Simulation summary

DFT-PBEsol run on Ga2SeS (Pmn21) (remark: without LO-TO splitting) finished: highest optical phonon frequency at Γ = 365 1/cm [experimental value: GaSe0.5S0.5 (alloy, layered hexagonal, P63/mmc): highest zone-centre phonon = 340 cm⁻¹ (Raman spectroscopy)]
DFT (r2SCAN) run on monoclinic Gd3 Na2 Rb1 S6 (#12) (remark: without LO-TO splitting) finished: highest optical phonon frequency at Γ = 277 1/cm
DFT (r2SCAN) run on rhombohedral Al3 Rh1 S6 (#148) finished: lattice parameter a = 6.007 Å, lattice constant c = 16.82 Å, mass density = 3.565 g/cm³, average nearest-neighbor distance ⟨dNN⟩ = 2.382 Å, shortest S–neighbor distance in the first coordination shell = 2.377 Å, longest S bond length in the first coordination shell = 2.445 Å
DFT (r2SCAN) run on tetragonal Cu1 Ge2 La1 Ni1 (#119) finished: mean density of states in a window of roughly ±0.2 eV centred on EF = 0.436 states/eV per atom, orientationally averaged unscreened plasma frequency = 5.081 eV, in-plane Drude plasma frequency = 4.608 eV, Drude plasma frequency for light polarized along c = 5.915 eV, mean ρ0 × λ over crystal directions = 12.71 10⁻¹⁶ Ω m², ρλ perpendicular to the c-axis = 15.02 10⁻¹⁶ Ω m²
PET-MAD-S 1.6 (machine-learned potential) run on hexagonal C2 Si1 Zr3 (#194) finished: volume per atom = 15.3 Å³/atom
hybrid DFT (HSE06) run on Ni2As2O7 (C2/m), at 15 GPa finished: net magnetization = 0.36 μB per atom
DFT (LDA) run on cubic triiron silicide (Fe₃Si) (#225) finished: volume per atom = 10.2 Å³/atom [experimental value: volume = 11.34 Å³/atom (diffraction)]
PET-OMAD-S+D3(BJ) (machine-learned potential) run on triclinic Hf2 S3 Se3 Ti1 (#1), at a pressure of 4.5 GPa finished: volume per atom = 18.8 Å³/atom